DFT results

Q: What does GGA-PBEsol give for tetragonal LaYAl<sub>2</sub>O<sub>6</sub> in No. 123 (at 20 GPa)?
A: The lattice constant a is 3.628 Å, the lattice constant c is 7.249 Å, the density is 6.575 g/cm³ and the mean distance to the nearest neighbour is 1.954 Å.

Q: What does GGA-PBEsol give for La2NCl3 in Ibam (+0.5% biaxial strain in the (001) plane)?
A: The lattice constant a is 6.855 Å, the lattice constant b is 13.76 Å, the lattice constant c is 6.054 Å, the density is 4.631 g/cm³, the mean distance to the nearest neighbour is 2.625 Å and the shortest distance from Cl to its first shell of neighbours is 2.879 Å.
When La2NCl3 (Ibam) is measured, a = 13.758, b = 6.922, c = 6.185 Å (on the paper's own axes).

Q: What does GGA-PBE give for monoclinic Na<sub>2</sub>VAlO<sub>4</sub> in No. 12 (spins ferromagnetic)?
A: The lattice constant a is 10.89 Å, the lattice constant b is 2.915 Å, the lattice constant c is 5.217 Å, the density is 3.816 g/cm³, the mean distance to the nearest neighbour is 2.072 Å and the β of the conventional cell is 99.27 °.

Q: What does rVV10 give for 1T-ZrTe<sub>2</sub> in No. 164?
A: The lattice constant a is 4.017 Å, the lattice constant c is 6.726 Å, the density is 6.121 g/cm³, the mean distance to the nearest neighbour is 2.937 Å and the shortest distance from Zr to another atom is 2.937 Å.
Measurements on it find a = 3.95, c = 6.63 Å (octahedral, metal-rich sample) and a density of 6.38 g/cm³.